Calculated properties

Q: What does HSE06@PBE give for tetragonal ordered Cs₀.₅Rb₀.₅CaCl₃ (P4/mmm, tetragonal)?
A: The calculated bandgap is 6.6 eV.

Q: What does RPBE+SOC give for D022 Al₃Ta (I4/mmm, tetragonal)?
A: The calculated bandgap is 0.0 eV.
Measurements on it find a band gap of 0 eV (metallic, no gap).

Task: estimate the PBE0@PBE result for rock-salt KCl (Fm-3m) (-2.4% biaxial strain in the (001) plane).
Answer: calculated bandgap 7.2 eV
Experimentally, unstrained KCl (NaCl structure, Fm-3m) has a band gap of 8.5 eV (approximate value).

Q: What does HSE03 give for rhombohedral GeSb₂SnTe₅ (R3m, rhombohedral)?
A: The calculated bandgap is 0.2 eV.

Q: What does HSE06@PBE give for trigonal HgMg₂S₆Zn₃ (P3m1, trigonal)?
A: The calculated bandgap is 2.0 eV.

Q: What does DFT-PBE give for 4H-CSi?
A: The calculated bandgap is 2.2 eV.
In the lab, it shows a band gap of 3.26 eV (4H, indirect).

Q: What does DFT-HSE06 give for CuAgCr2Ti2S8 (Imm2) (+1% uniaxial strain along [100])?
A: The calculated bandgap is 0.5 eV.

Task: estimate the AM05 result for rhombohedral GeMgN₂ (R-3m, rhombohedral).
Answer: calculated bandgap 0.2 eV
In the lab, GeMgN2 (Pna21) shows a band gap of 4.28 eV (film, optical transmittance).

Task: estimate the WC result for B1 ClRb.
Answer: calculated bandgap 4.9 eV
In the lab, it shows a band gap of 8.2 eV (rocksalt, 80 K, direct, Γ15(3/2)-Γ1 interband threshold, optical absorption).

Q: What does PBE0@PBE give for orthorhombic ordered Ga₀.₅Al₀.₅N (Pmn2₁, orthorhombic)?
A: The calculated bandgap is 4.9 eV.

Q: What does GW (G₀W₀@PBE) give for cubic CdF₃Rb (Pm-3m, cubic) (in the CsCdF₃ lattice)?
A: The calculated bandgap is 5.9 eV.

Q: What does PBE0@PBE give for GaAl4P3As2 (Imm2) (+1% biaxial strain in the (001) plane)?
A: The calculated bandgap is 2.7 eV.

Q: What does DFT-HSE06 give for cubic ordered SnSe₀.₇₅S₀.₂₅ (Pm-3m, cubic) (remark: doubtful: the step to a band edge, which was taken from another method's bands, may not hold here)?
A: The calculated bandgap is 0.0 eV.
In the lab, SnSe0.75S0.25 (alloy, Pnma) shows a band gap of 0.94 eV (300 K).

Task: estimate the DFT-r2SCAN result for A15 SbTa₃.
Answer: calculated bandgap 0.0 eV
Experimentally, it has a band gap of 0 eV (a metal, no gap).

Task: estimate the AM05 result for tetragonal AlNbO₆Pb₂ (P4/mmm, tetragonal).
Answer: calculated bandgap 0.8 eV

Task: estimate the rev-vdW-DF2 result for orthorhombic B₇N₈Sb (Amm2, orthorhombic) (in the AlB₇N₈ lattice).
Answer: calculated bandgap 0.0 eV

Task: estimate the optB88-vdW result for cubic HfSe₂ (Pa-3, cubic) (remark: doubtful: the gap is so narrow that the bands may be crossed or inverted).
Answer: calculated bandgap 0.1 eV
In the lab, HfSe2 (1T octahedral layered, P-3m1) shows a band gap of 1.13 eV.

Q: What does rev-vdW-DF2 give for orthorhombic HfNZr (Cmmm, orthorhombic)?
A: The calculated bandgap is 0.0 eV.

Task: estimate the DFT-PBE result for tetragonal HfO₂ (I4₁/amd, tetragonal) (in the TiO₂ lattice).
Answer: calculated bandgap 4.5 eV
As measured, HfO2 (phase not stated) has a band gap of 5.6 eV (approximate, gate dielectric).

Task: estimate the DFT-PBEsol result for TaNb4N5 (Amm2) (+0.8% biaxial strain in the (010) plane).
Answer: calculated bandgap 0.0 eV

Q: What does DFT (LDA) give for orthorhombic Br₂Cd₃Cl₂F₂ (Fmmm, orthorhombic) (+0.5% axial strain in the [001] direction)?
A: The calculated bandgap is 2.2 eV.

Task: estimate the HSE06@PBE result for rhombohedral ordered Mg₀.₅Zn₀.₅O (R3m, rhombohedral) (-2.25% biaxial strain in (10-10), no Poisson relaxation).
Answer: calculated bandgap 3.6 eV
Experiment gives Mg0.5Zn0.5O (alloy) a band gap of 4.5 eV (film, metastable solid solution).

Task: estimate the DFT-PBEsol result for orthorhombic Ag₂CdGeSe₄ (Fmm2, orthorhombic).
Answer: calculated bandgap 0.0 eV

Task: estimate the PBE+D3(BJ) result for CdSn2ZnO4 (Pmm2) (at 9 GPa).
Answer: calculated bandgap 0.0 eV